{"formula": "scandium aluminate", "sg": "I4/mcm", "xc": "DFT (PBEsol)", "lowest optical phonon at the zone centre (negative if imaginary) [cm⁻¹]": -284.3}
{"formula": "double perovskite AlSr2SbO6", "case": "at 10 GPa", "xc": "DFT (PBE)", "remark": "doubtful", "hole mass (harmonic mean over directions) [m_e]": 0.933}
{"formula": "Sn2Hf3Ca3C2", "sg": "P-4m2", "xc": "PET-MAD-S 1.6 (machine-learned potential)", "energy of formation [eV per atom]": -0.4}
{"formula": "AgW6", "sg": "Fmmm", "case": "-1.6% biaxial strain in the (100) plane", "xc": "r²SCAN+rVV10", "density of states within about 0.2 eV of the Fermi level [states/eV per atom]": 0.461}
{"formula": "ThBi", "sg": "Pm-3m", "xc": "DFT (PBEsol)", "remark": "without LO-TO splitting", "top optical phonon [cm⁻¹]": 105}
{"formula": "Mg3Zn3N4", "sg": "P2/m", "xc": "DFT (PBE)", "bulk modulus [GPa]": 101}
{"formula": "SnCu2Au", "sg": "Ama2", "xc": "DFT (PBE)", "density of states within about 0.2 eV of the Fermi level [states/eV per atom]": 0.259}
{"formula": "Si3P4", "sg": "P63", "xc": "r²SCAN+D3(BJ)", "remark": "doubtful: it includes the strain energy of another functional's geometry", "energy of formation [eV per atom]": 0.1}
{"formula": "zinc-blende indium arsenide", "sg": "F-43m", "case": "-2.4% biaxial strain in the (001) plane, other dimensions held", "xc": "DFT (PBE)", "mean distance to the nearest neighbour [Å]": 2.638, "shortest distance from As to its first shell of neighbours [Å]": 2.638, "longest distance from As to its first shell of neighbours [Å]": 2.638}
{"formula": "GaSc3N4", "sg": "R-3m", "xc": "DFT-LDA", "calculated band gap [eV]": 0.3}
{"formula": "Sc2Ga2AlN5", "sg": "R3m", "xc": "SevenNet-0 (machine-learned potential)", "energy of formation [eV per atom]": -1.0}
{"formula": "Cu2Co8TaTi", "sg": "R3m", "case": "-3% uniaxial strain along [0001]", "xc": "EAM (force field)", "volume [Å³ per atom]": 12}
{"formula": "α-germanium nitride", "xc": "DFT (PBEsol)", "remark": "doubtful", "hole mass (harmonic mean over directions) [m_e]": 1.377}
{"formula": "Pb6SeTe5", "sg": "C2/m", "case": "-1.2% biaxial strain in the (100) plane", "xc": "GFN1-xTB (tight binding)", "energy relative to the unstrained cell [meV/atom]": 1.969, "mean in-plane stress, positive in tension [GPa]": -0.889}
{"formula": "MoSeTe", "sg": "P6_3mc", "xc": "rev-vdW-DF2", "hole mass (harmonic mean over directions) [m_e]": 1.168}
{"formula": "ZnMgSeTe", "sg": "R3m", "xc": "vdW-DF-cx", "calculated band gap [eV]": 1.7}
{"formula": "Si5C4Ge", "sg": "I-4m2", "case": "+1.5% uniaxial strain along [001]", "xc": "MACE-MPA-0 (machine-learned potential)", "energy relative to the unstrained cell [meV/atom]": 1.538, "uniaxial stress, positive in tension [GPa]": 2.658}
{"formula": "rock-salt nickel hydride", "xc": "WC", "mean Fermi velocity [10⁵ m/s]": 4.091}
{"formula": "Dy7Fe4Sn13", "sg": "P4/m", "xc": "DFT (PBE)", "energy of formation [eV per atom]": -0.4}
{"formula": "B20 CoSi", "sg": "P213", "xc": "PET-OMAD-S (machine-learned potential)", "shear modulus (Hill average) [GPa]": 120.0, "Young's modulus (Hill average) [GPa]": 305.8, "elastic constant C11 [GPa]": 380.4, "elastic constant C12 [GPa]": 148.8, "elastic constant C44 [GPa]": 122.9, "Poisson's ratio (Hill average)": 0.275, "measured": "C11 = 345.3 GPa (single crystal, 300 K), C12 = 131.3 GPa (single crystal, 300 K), C44 = 115.9 GPa (single crystal, 300 K)"}
{"formula": "Ge5Si11", "sg": "Pm", "case": "-1% biaxial strain in the (001) plane", "xc": "DFT (r2SCAN)", "calculated smallest direct gap [eV]": 0.676}
{"formula": "W3CrC2N2", "sg": "Fmm2", "case": "+1.2% biaxial strain in the (001) plane", "xc": "DFT (PBE)", "volume [Å³ per atom]": 10}
{"formula": "Ag2In", "sg": "Cm", "case": "+2.4% biaxial strain in the (001) plane", "xc": "DFT (r2SCAN)", "volume [Å³ per atom]": 19}
{"formula": "Cu2CsCl3", "sg": "Cmcm", "case": "+1.6% biaxial strain in the (001) plane, other dimensions held", "xc": "DFT (r2SCAN)", "mean electron mass [electron masses]": 0.43}
{"formula": "TiZr2Al", "sg": "R-3m", "case": "-0.8% uniaxial strain along [11-20]", "xc": "EAM (force field)", "volume [Å³ per atom]": 20}
{"formula": "Co3Cu2", "sg": "P-3m1", "case": "+2.4% uniaxial strain along [0001]", "xc": "MEAM (force field)", "energy relative to the unstrained cell [meV/atom]": 4.587, "uniaxial stress, positive in tension [GPa]": 5.354}
{"formula": "Sn2S3Se", "sg": "P2/m", "xc": "PBE+D3(BJ)", "volume [Å³ per atom]": 23}
{"formula": "AlSe", "sg": "I4/mcm", "xc": "PET-OMAD-S (machine-learned potential)", "remark": "without LO-TO splitting", "top optical phonon [cm⁻¹]": 405}
{"formula": "In2AlGaSSe3", "sg": "P3m1", "case": "-0.8% uniaxial strain along [1-100]", "xc": "PET-MAD-S 1.6+D3(BJ) (machine-learned potential)", "volume [Å³ per atom]": 26}
{"formula": "RuAl", "sg": "Pm-3m", "case": "on the lattice of CoAl", "xc": "DFT (PBE)", "bulk modulus [GPa]": 383}
{"formula": "Ti2PbCaO6", "sg": "P4/mmm", "xc": "DFT (PBEsol)", "lattice constant a [Å]": 3.881, "lattice constant c [Å]": 7.772, "density [g/cm³]": 6.227, "mean distance to the nearest neighbour [Å]": 2.089}
{"formula": "SnSSe", "sg": "P-3m1", "xc": "HSEsol", "calculated band gap [eV]": 1.1, "measured": "SnSSe (alloy, P-3m1): band gap = 1.59 eV (nanostructure, diffuse reflectance)"}